Computed values

formula	space group	system	functional	remark	result	experiment
AgIrCo<sub>2</sub>	P4/mmm	-	MS2	-	volume 13 Å^3/atom	-
WHfV<sub>2</sub>O<sub>8</sub>	Cmmm	-	DFT-r2SCAN	-	magnetic moment 0.3 μ_B/atom	-
BaPbIrO<sub>4</sub>	I4mm	-	DFT-r2SCAN	doubtful: it includes the strain energy of another functional's geometry	formation energy from the elements -1.6 eV atom⁻¹	-
GeC<sub>2</sub>O<sub>6</sub>	C222	-	SevenNet-0 (machine-learned potential)	-	minimum optical phonon frequency ω<sub>min</sub> at the Γ point (imaginary modes negative) -223.5 1/cm	-
La<sub>2</sub>AlNiO<sub>6</sub>	P4/mmm	under biaxial strain of -1% in the (001) plane	DFT-PBEsol	-	strain perpendicular to the (001) plane 0.646 %	-
RhCo	P-6m2	-	WC	-	magnetic moment 1.3 μ_B/atom	-
LiFe3O2F6	P21/c	-	PBE+U	-	cell length a 5.558 angstrom; unit-cell edge length b 4.696 angstrom; c lattice constant 10.32 angstrom; ∠(a, c) of the conventional cell 96.00 deg	-
CuInSe2	P-4m2	at 2 GPa	PET-MAD-S 1.6 (machine-learned potential)	-	minimum optical phonon frequency ω<sub>min</sub> at the Γ point (imaginary modes negative) 48.45 1/cm	-
ordered In<sub>0.5</sub>Ga<sub>0.5</sub>AlO<sub>3</sub>	R32	R32 ordering, 100% unlike pairs	SevenNet-0 (machine-learned potential)	-	volume 10 Å^3/atom	-
ordered Sc<sub>0.8</sub>Al<sub>0.2</sub>N	I4/mmm	-	PET-OMAD-S (machine-learned potential)	-	single-crystal elastic constant C44 173.2 GPa; Poisson's ratio ν<sub>H</sub> in the Hill approximation 0.174; longitudinal sound velocity v<sub>l</sub> (polycrystalline) 9.878 km s⁻¹; transverse acoustic velocity v<sub>T</sub> in polycrystalline form 6.205 km s⁻¹; Debye temperature from elastic constants 924.3 K	-
ordered SnS<sub>1.25</sub>Se<sub>0.5</sub>Te<sub>0.25</sub>	Cm	under biaxial strain of +1.5% in the (001) plane	DFT-PBEsol	-	density of states N(E) averaged over approximately E<sub>F</sub> ± 0.4 eV 0.120 states/eV per atom; E(ε) − E(0) 2.869 meV per atom; mean in-plane stress σ<sub>∥</sub> (positive = tensile) 1.236 GPa	-
MoReS<sub>2</sub>Te<sub>2</sub>	Imm2	under biaxial strain of +1% in the (001) plane	DFT-PBE	-	calculated bandgap 0.0 eV	-
Ru<sub>3</sub>Pt	Imm2	under biaxial strain of +2.25% in the (001) plane	PET-OMAD-S (machine-learned potential)	-	E(ε) − E(0) 24.74 meV per atom; mean in-plane stress σ<sub>∥</sub> (positive = tensile) 12.34 GPa	-
Ta<sub>3</sub>SbO<sub>10</sub>	P4mm	-	PW91	doubtful: it includes the strain energy of another functional's geometry	formation energy from the elements -2.3 eV atom⁻¹	-
MoSTe	R3m	under uniaxial strain of +2% in the [1-100] direction	r2SCAN+D3(BJ)	-	cell length a 3.397 angstrom; c lattice constant 19.43 angstrom; density ρ 6.640 g/cm³; mean NN distance 2.519 angstrom; min. Te–1NN distance 2.706 angstrom; longest Te–neighbour distance in the first coordination sphere 2.722 angstrom	-
rock-salt hafnium mononitride	-	-	DFT (LDA)	-	cell length a 4.464 angstrom; density ρ 14.37 g/cm³; mean NN distance 2.232 angstrom	a = 4.51 Å (cubic, powder), density = 13.8 g/cm³
ZrTiNb2N4	C2/m	-1% uniaxial strain along [100]	MACE-MPA-0 (machine-learned potential)	-	E(ε) − E(0) 0.591 meV per atom; applied uniaxial stress (σ > 0 for tension) -1.692 GPa	-
Ga<sub>2</sub>Al<sub>2</sub>N<sub>3</sub>As	Cm	under biaxial strain of +2% in the (010) plane	DFT (LDA)	-	volume 13 Å^3/atom	-
aluminum nitride	F-43m	uniaxial [001] strain of +2%, laterally clamped	DFT-PBE	without LO-TO splitting	maximum zone-center phonon frequency (no LO-TO splitting) 624 1/cm	AlN (F-43m): highest zone-centre phonon = 646 cm⁻¹ (film, infrared spectroscopic ellipsometry)
MgCu<sub>2</sub>SnTe<sub>4</sub>	I-4	under uniaxial strain of -0.5% in the [001] direction	DFT-PBEsol	-	average transverse strain 0.197 %	-
WSiC2	P63mc	+3% biaxial strain in the (0001) plane	DFT-PBE	-	strain perpendicular to the (0001) plane -1.655 %	-
Al4SnO8	C2/m	+1.5% biaxial strain in the (001) plane, other dimensions held	DFT-r2SCAN	-	calculated smallest direct gap 4.149 eV	-
KBiO<sub>2</sub>	R-3m	5 GPa	BLYP	-	m<sub>e</sub>* 0.36 m_0	-
SrCaSn2O6	P4/mmm	-	DFT-PBEsol	-	G<sub>VRH</sub> 88.26 GPa; Young's modulus (Voigt–Reuss–Hill average) 223.5 GPa; single-crystal elastic constant C11 311.7 GPa; single-crystal elastic constant C12 84.29 GPa; single-crystal elastic constant C13 81.83 GPa	-
zirconium oxide	P4<sub>2</sub>/nmc	uniaxial [110] strain of +1.5%, laterally clamped	rigid-ion Morse (force field)	doubtful	E(ε) − E(0) 5.054 meV per atom; applied uniaxial stress (σ > 0 for tension) 9.703 GPa	-
Co<sub>3</sub>AlB	Pm-3m	-	DFT-PBE	-	max. atomic spin moment m<sub>s</sub> 0.402 μB	-
Hf<sub>2</sub>N<sub>2</sub>S	P-3m1	-	DFT (LDA)	-	calculated smallest direct gap 1.841 eV	-
palladium antimonide	P6<sub>3</sub>/mmc	initially wurtzite	DFT-r2SCAN	-	density of states N(E) averaged over approximately E<sub>F</sub> ± 0.2 eV 0.639 states/eV per atom; relative total energy (P63/mmc phase taken as zero) 278.2 meV per atom	-
Hg2BiBr	R-3m	at 6 GPa	LDA (VWN)+SOC	-	density of states N(E) averaged over approximately E<sub>F</sub> ± 0.2 eV 0.473 states/eV per atom; average Fermi velocity 5.769 10⁵ m/s	-
BaSrTiSnO<sub>6</sub>	P4mm	-	DFT-HSE06	-	calculated bandgap 3.3 eV	-
ordered In<sub>0.5</sub>Ga<sub>0.25</sub>Al<sub>0.25</sub>O	P-3m1	-	MACE-MPA-0 (machine-learned potential)	-	volume 13 Å^3/atom	-
Ga<sub>2</sub>AlSb<sub>3</sub>	P3m1	P3m1 ordering, 17% unlike pairs	RPBE	doubtful: it includes the strain energy of another functional's geometry	formation energy from the elements -0.2 eV atom⁻¹	-